Computed values

Compound  Space group  System  Theory  Volume [Å³ per atom]  lab value
Li2MgZnH6  Fm-3m  -  PET-OMat-S (machine-learned potential)  9.9  -
WTiO4  I-4m2  at 10 GPa  PBEsol  10.3  -
Cd2SSe  R3m  +0.5% biaxial strain in the (0001) plane  PBE+D3  27.4  -
ZrSiC2  R3m  -  LDA  13.0  -
TiCo2  P63/mmc  -  PET-OMat-S (machine-learned potential)  12.2  TiCo2 (Fd-3m): volume 12.55 Å³/atom (diffraction)
WMoS4  P-3m1  -  PBE+D3(BJ)  17.4  -
Sn4SSeTe2  Pm  -  rev-vdW-DF2  29.8  -
Mg3CdZn4O8  Pm  -  PBEsol  12.4  -